Computed values

Compound  Space group  System  experiment  Method  Calculated band gap [eV]
ZrGe2SiO8  Amm2  -  -  DFT-HSE06  2.8
Ga6PAs2Sb3  P3m1  on the lattice of In6PAs2Sb3  -  HSE03  0.0
SnGeSeTe  Pmn2_1, No. 31  -  -  DFT (LDA)  0.2
lanthanum copper oxysulfide  P4/nmm, No. 129  -  band gap 3.1 eV (ZrCuSiAs type)  GW (G0W0 from PBE)  2.8
Al2Ga2InP5  Cm, No. 8  -  -  DFT-PBE  1.6
PdTiGe  P-62m, No. 189  -  -  rev-vdW-DF2  0.0
Ti2Co2GeSi  P-6  +3% uniaxial strain along [0001], other dimensions held  -  DFT-r2SCAN  0.0
AlGa3In2P6  Cm, No. 8  uniaxial ε_[010] = +3%, ε_⊥ = 0  -  SCAN  1.4
GeBr4  P21/c  -  -  DFT-r2SCAN  3.4
titanium orthosilicate  Cmmm, No. 65  uniaxially strained by -1.5% along [100]  -  GW (G0W0 from PBE)  2.7
TaRe3S6Te2  P-6m2  -  -  PBE+D3(BJ)  0.0
AgNaCl2  P-3m1, No. 164  biaxially strained by -1.5% in the (0001) plane  -  GLLB-SC  3.5
tetragonal barium metatitanate  P4mm, No. 99  -  band gap 3.2 eV (tetragonal, approximate)  DFT-PBEsol  1.8
ordered MoSe1.5Te0.5  P3m1, No. 156  biaxially strained by +1.6% in the (0001) plane  MoSe1.5Te0.5 (alloy, P63/mmc): optical gap 1.42 eV (1 layer, photoluminescence peak)  PBEsol0  1.6
Cu5Ag3O4  Cm, No. 8  biaxially strained by +1.5% in the (001) plane  -  vdW-DF-cx  0.3
WSSe  P-6m2, No. 187  biaxially strained by +1% in the (0001) plane  WSSe (P3m1): optical gap 1.89 eV (film, 1 layer, 4 K, reflectance contrast and photoluminescence)  DFT (LDA)  0.6
In3AlP2As2  Pmm2  +3% biaxial strain in the (001) plane  -  PBE+D3(BJ)  0.5
moly disulfide  -  ultrathin sheet  -  HSE06@PBE  2.4
In2LuLaO6  R32, No. 155  cell parameters taken from LaBiIn2O6  -  DFT-HSE06  4.0
Zr3SiO8  P2/m, No. 10  cell parameters taken from Sn3SiO8  -  DFT-r2SCAN  3.4
In2BeP2S  P-6m2, No. 187  -  -  DFT-r2SCAN  0.5
MgTi11Si8  P4/m  -1.6% biaxial strain in the (001) plane  -  DFT-PBEsol  0.0
ordered In0.5Al0.5N  P-6m2, No. 187  cell parameters taken from GaAlN2  In0.5Al0.5N (alloy, wurtzite, P63mc): optical gap 2.56 eV (film, sputtered on sapphire, degenerate n-type 10^20-10^21 cm-3, Burstein-Moss shifted)  DFT-PBEsol  1.6
SnMgO2  P4mm, No. 99  -  -  DFT (LDA)  1.4